First-principles data

Compound, Symmetry, Functional, Remark, Result, experiment
6H-MnCsF3, -, HSE06 hybrid DFT, -, sizes of the largest moments within atomic spheres (Mn) 4.30 μB, "MnCsF3 (Pm-3m): ordered moment 4.77 μB (for Mn, 10 K, neutron powder diffraction)"
Fe7Ni3, C2/m, r2SCAN meta-GGA, "metallic, and in good metals electrons carry most of the heat", bulk over shear modulus 2.72; longitudinal sound speed 5.83 km/s; transverse sound speed 2.90 km/s; mean sound speed 3.25 km/s; Debye temperature 428 K; minimum lattice thermal conductivity 1.3 W/(m K), "Fe0.7Ni0.3 (alloy, fcc, Fm-3m): longitudinal speed of sound 4.65 km/s (polycrystal, 298 K, austenitic, 30% Ni, ultrasonic), transverse speed of sound 2.69 km/s (polycrystal, 298 K, austenitic, 30% Ni, ultrasonic)"
Y2Ir2Zn, C2/c, r2SCAN meta-GGA, -, nearest neighbours (Ir–Ir) 2.55 Å; nearest neighbours (Ir–Zn) 2.59 Å; nearest neighbours (Y–Ir) 2.88 Å, -
Ca2Ni3PtGe4, P-4m2, r2SCAN meta-GGA, -, mean Bader basin volume (Ca) 12.9 Å³; mean Bader basin volume (Ni) 15.1 Å³; mean Bader basin volume (Pt) 22.8 Å³; mean Bader basin volume (Ge) 18.1 Å³, -
Li2CrO4·2H2O, P212121, r2SCAN meta-GGA, -, electron effective mass 11.00 electron masses, -
Y4NSe2S, P2/m, r2SCAN meta-GGA, -, formation energy -2.02 eV per atom, -
Rh3GaAl2, P4/mmm, r2SCAN meta-GGA, -, "electrons per atom (filled shells, Al 3p) 2.0; band centre from the Fermi level (filled shells, Al 3p) -4.93 eV", -
BaTi4N6, Cmcm, r²SCAN+SOC, -, valence spin splitting 0.00 meV; valence spin splitting coefficient α 0.00 eV Å; conduction spin splitting 0.00 meV; conduction spin splitting coefficient α 0.00 eV Å, -